- rhombohedral MoPd₃ in R3̄m: r2SCAN (remark: without LO-TO splitting) highest zone-center phonon frequency 233 cm-1
- tetragonal Sr₂Pt₂GaGe in P4mm: PBEsol (remark: without LO-TO splitting) highest zone-center phonon frequency 182 cm-1
- LaZnAl in Imm2, +1% biaxial strain in the (001) plane: SevenNet-0 (machine-learned potential) (remark: without LO-TO splitting) highest zone-center phonon frequency 220 cm-1
- tetragonal Ga₄NPAs₂ in P4̄2m: PET-MAD-S 1.6 (machine-learned potential) (remark: without LO-TO splitting) highest zone-center phonon frequency 450 cm-1
- hexagonal RuB (ruthenium monoboride) in P6̄m2: PBEsol (remark: without LO-TO splitting) highest zone-center phonon frequency 558 cm-1
- cubic TiSe₂ (titanium diselenide) in Fd3̄m, on the lattice of TiS2: HSE06 (remark: without LO-TO splitting) highest zone-center phonon frequency 356 cm-1
- 2H-SiGe, at 1 GPa: r2SCAN (remark: without LO-TO splitting) highest zone-center phonon frequency 417 cm-1; vs expt.: Si0.5Ge0.5 (diamond-type random alloy, Fd-3m): highest zone-centre phonon = 490 cm⁻¹ (film, 300 K, Raman scattering)
- tetragonal SnSiO₄ in I4̄, at 2.5 GPa: PBEsol (remark: without LO-TO splitting) highest zone-center phonon frequency 938 cm-1
- monoclinic Cs₂OsO₂F₄ in C2/m, -2.4% uniaxial strain along [001]: PBEsol (remark: without LO-TO splitting) highest zone-center phonon frequency 928 cm-1
- monoclinic Be₂Zn₃CdSe₂Te₄ in C2, +1% uniaxial strain along [100]: r2SCAN (remark: without LO-TO splitting) highest zone-center phonon frequency 455 cm-1
- AgFeO2 in I-42d: HSE06 (remark: without LO-TO splitting) highest zone-center phonon frequency 723 cm-1; vs expt.: AgFeO2 (3R delafossite, R-3m): highest zone-centre phonon = 645 cm⁻¹ (single crystal, 300 K, Raman spectroscopy)
- orthorhombic Zn₂GeO₄ (zinc germanate) in Imma, on the lattice of Zn2ZrO4: HISS (remark: without LO-TO splitting) highest zone-center phonon frequency 643 cm-1; vs expt.: unstrained Zn2GeO4 (R-3): highest zone-centre phonon = 802 cm⁻¹ (micro-Raman)
- AgSnGaF6 in P312, -3% biaxial strain in the (11-20) plane, other dimensions held: PBEsol (remark: without LO-TO splitting) highest zone-center phonon frequency 513 cm-1
- rhombohedral CaLaPTe in R3m: r2SCAN (remark: without LO-TO splitting) highest zone-center phonon frequency 236 cm-1
- tetragonal V₂SiO₅ in I4₁/amd: PBEsol (remark: without LO-TO splitting) highest zone-center phonon frequency 965 cm-1
- tetragonal WCuPtNi in I4̄m2: PBEsol (remark: without LO-TO splitting) highest zone-center phonon frequency 232 cm-1